Simulation summary

DFT (r2SCAN) predicts that Al3Zn3Mn2 (space group #47) has a ρ of 5.770 g/cm3, an average nearest-neighbor distance of 2.672 angstrom, a lattice constant a of 3.829 angstrom, a b-axis lattice constant of 3.866 angstrom, a c-axis length of 7.523 angstrom and an avg. NN distance at the Mn site (12 neighbors) of 2.701 angstrom.
DFT (PBEsol) gives Zn2MgCa3N2P2 (space group #6) a direction-averaged hole mass m_h (harmonic mean) of 0.262 m0 and a median energy of optical excitations of 3.776 eV.
DFT (LDA) gives Al3Y2Si2 (space group #12) (-2.4% isotropic strain within the (100) plane) a density of states within about 0.2 eV of the Fermi energy of 0.298 states/eV per atom.
DFT (PBEsol) gives Sn3HfS7Se (space group #160) (-2.4% isotropic strain within the (0001) plane) an electron effective mass m* of 0.38 m0.
MS-PBEl predicts that B2 YSb (remark: doubtful) has a Fermi-surface average of v_F of 3.521 10⁵ m/s.
DFT (LDA) predicts that CaBr2 (space group #62) (remark: doubtful: it relaxed to a cell whose proportions differ from the given one's by over 8%) has a shear modulus (VRH average) of 8.58 GPa, a Hill-averaged Young's modulus of 23.08 GPa, an isotropic Poisson ratio (VRH) of 0.345, a polycrystalline P-wave velocity of 3.115 km s⁻¹, a shear sound speed (polycrystalline) of 1.516 km s⁻¹ and a θ_D from elastic constants of 163.9 K.
DFT (PBEsol) predicts that SnPdSc (space group #189) (+1% uniaxial strain parallel to [0001]) has an atomic volume of 19.0 Å³ per atom.
PBEsol+DMFT gives Fe2Ir2Pd3 (space group R3m) (on the lattice of Fe2Co2Pd3) a maximum long-time d-shell magnetic moment in the paramagnetic phase of 2.103 μB and a largest instantaneous d-electron local moment of 2.547 μB.
DFT (r2SCAN) predicts that Bi2UO6 (space group #164) (+3% isotropic strain within the (0001) plane) has a (0001) out-of-plane strain of -2.972 %.
DFT (PBEsol) gives ordered Ge0.5Si3.5C (space group #44) (under an applied pressure of 3 GPa) a maximum distance from C to its first-shell neighbors of 1.926 angstrom and a volume change of -9.966 %.
DFT (r2SCAN) gives Cu3Ag2Ru (space group #156) (-1.2% isotropic strain within the (0001) plane) (remark: doubtful) a largest local magnetic moment (spin contribution) of 1.019 μB.
rVV10 gives C6H14N4O4Te2 (space group #2) (under an applied pressure of 1 GPa) (remark: without LO-TO splitting) a highest phonon wavenumber at q = 0 (without LO–TO splitting) of 3414 cm^-1.
optB88-vdW predicts that cubic perovskite SrFeO3 (space group Pm-3m) (+2% biaxial strain in the (111) plane) has a magnetization M of 0.70 μB per atom. In experiments on unstrained SrFeO3 (Pm-3m), the saturation moment per atom is 0.7 μB (in a saturating field, 4 K, pulsed-field magnetization along [111]).
HSE06+D3 predicts that C10H9BrClNO2 (space group #4) has a lattice constant a of 5.940 angstrom, a b-axis lattice constant of 7.681 angstrom, a c-axis length of 11.43 angstrom, a ρ of 1.861 g/cm3, an average nearest-neighbor distance of 1.191 angstrom and a β (conventional cell) of 96.13 deg. Experimentally, it has a = 5.928, b = 7.668, c = 11.353 Å (single crystal, 110 K, single-crystal X-ray diffraction, on the paper's own axes).
DFT (r2SCAN) gives Ta5C3P2 (space group R-3m) (+3% uniaxial strain along [0001], other dimensions held) an average nearest-neighbor distance of 2.311 angstrom, a minimum distance from P to its nearest neighbors of 2.581 angstrom and a maximum distance from P to its first-shell neighbors of 2.591 angstrom.
PBEsol+DMFT predicts that B19 AuTi (space group #51) (-0.75% uniaxial strain parallel to [010]) has a maximum long-time d-shell magnetic moment in the paramagnetic phase of 0.577 μB, a largest instantaneous d-electron local moment of 1.743 μB and a QP mass enhancement of 1.616.
DFT (r2SCAN) gives C13H11Br2N2Sb (space group #8) (-1% isotropic strain within the (001) plane) a maximum distance from N to its first-shell neighbors of 1.354 angstrom.
DFT (PBEsol) predicts that RbPrSe2 (space group R-3m) (at 1.5 GPa) has a magnetization M of 0.50 μB per atom.
GFN1-xTB (tight binding) gives HgPb3Te4 (space group #2) (ordered C2/m structure) an atomic volume of 29.5 Å³ per atom.
MS0 predicts that PbInCo2Ir2Hf2 (space group #115) has a density of states within about 0.2 eV of the Fermi energy of 0.250 states/eV per atom, a near-E_F spin polarization of 94.05 % and a largest local magnetic moment (spin contribution) of 1.584 μB.
r²SCAN+D3(BJ) gives Zn5PbTe6 (space group #156) a calculated energy gap of 0.73 eV.
HSE06+D3 predicts that C7H8S (space group #4) (under an applied pressure of 6 GPa) has an atomic volume of 8.0 Å³ per atom.
SevenNet-l3i5 (machine-learned potential) gives Co2ZrSi3 (space group #139) a stiffness matrix element C44 of 37.43 GPa, an isotropic Poisson ratio (VRH) of 0.391, a polycrystalline P-wave velocity of 6.130 km s⁻¹, a shear sound speed (polycrystalline) of 2.595 km s⁻¹ and a θ_D from elastic constants of 362.4 K.
DFT (LDA) predicts that Sb2TeSeS (space group #12) (remark: doubtful: it includes the strain energy of another functional's geometry) has a formation energy from the elements of -0.24 eV atom⁻¹.
DFT (r2SCAN) predicts that Ni2TaB4 (space group #71) (under an applied pressure of 4.5 GPa) has a density of states within about 0.2 eV of the Fermi energy of 0.364 states/eV per atom.
DFT (PBEsol) gives CoPt7 (space group #225) a formation energy from the elements of -0.02 eV atom⁻¹.
PET-MAD-S 1.6 (machine-learned potential) gives Pb2Cd2S3Te (space group Amm2) an atomic volume of 30.6 Å³ per atom.
MVS gives NbCu3S4 (space group #215) (with the lattice vectors of Cu3VS4) a calculated energy gap of 1.87 eV.
GW (G0W0 from PBE) gives Li3N (space group P6/mmm) a calculated smallest direct gap of 1.972 eV.
DFT (r2SCAN) predicts that In2MgTe4 (space group #40) has an atomic volume of 36.2 Å³ per atom.
DFT (r2SCAN) predicts that RhFeTaTi (space group #216) has a formation energy from the elements of -0.35 eV atom⁻¹.
DFT (r2SCAN) gives Cd2SrF6 (space group #12) (remark: doubtful) a direction-averaged hole mass m_h (harmonic mean) of 5.131 m0.